First-principles data

Q: What does r²SCAN+rVV10 give for NbNSe (#166)?
A: The rigidity modulus is 34 GPa and the modulus of elasticity in tension is 86 GPa.

Q: What does r²SCAN give for Ba3SrLa4V8O24(001) (#123) (remark: may be polar)?
A: The E_surf is 1.2 J m-2.

Task: estimate the r²SCAN result for Nb4AlC2 (#63).
Answer: cell volume per atom 14 Å^3/atom

Task: estimate the r²SCAN+U result for ferric phosphate (FePO4) (#82).
Answer: rigidity modulus 13 GPa and modulus of elasticity in tension 30 GPa

Q: What does r²SCAN+U give for Cu2VO3 (P-1) (remark: the magnetic order is undecided)?
A: The maximum local magnetic moment is 1.01 μ_B, the saturation magnetic polarisation Js is 0.18 T and the magnitude of the spin polarization at the Fermi level is 100 %.

Q: What does r²SCAN give for Sr2CuNiCoFeN4 (P-1)?
A: The enthalpy of formation is -0.4 eV/atom.

Task: estimate the r²SCAN+rVV10 result for the (10-13) facet of thallous oxide (Tl2O) (#164).
Answer: E_surf 0.4 J m-2

Q: What does r²SCAN+rVV10 give for AgBi2Te4 (#166)?
A: The cell volume per atom is 31 Å^3/atom.

Task: estimate the r²SCAN result for SmRu2B2(110) (#70).
Answer: workfunction 4.5 eV

Task: estimate the r²SCAN result for MgGa2C2 (#143).
Answer: mass per unit volume 4.21 g/cm³, energy relative to competing phases 44 meV/atom, cohesive energy per atom 4.57 eV/atom and D(EF) 0.17 per eV per atom

Q: What does r²SCAN give for InWO (#147)?
A: The enthalpy of formation is -1.0 eV/atom.

Q: What does r²SCAN give for gamma-silicon nitride (#227) (remark: with a line 87% as strong at 848 cm⁻¹)?
A: The position of the strongest Raman peak above 50 cm⁻¹ is 527 cm-1.

Task: estimate the r²SCAN result for zinc aluminum selenide (ZnAl2Se4) (#112).
Answer: bulk modulus K 16 GPa
Experiment gives ZnAl2Se4 (defect chalcopyrite, I-4) a bulk modulus of 43.7 GPa (second-order Birch-Murnaghan fit, high-pressure X-ray diffraction).

Task: estimate the r²SCAN+U result for ZnNiZrO5 (#2).
Answer: cell volume per atom 10 Å^3/atom

Task: estimate the r²SCAN result for LaSc2Ge3 (#14) (remark: the magnetic order is undecided).
Answer: net magnetization 0.1 μ_B/atom

Q: What does r²SCAN+rVV10 give for Li2AuSb (F-43m)?
A: The cell volume per atom is 17 Å^3/atom.
In experiments on it, the volume is 16.71 Å³/atom (diffraction).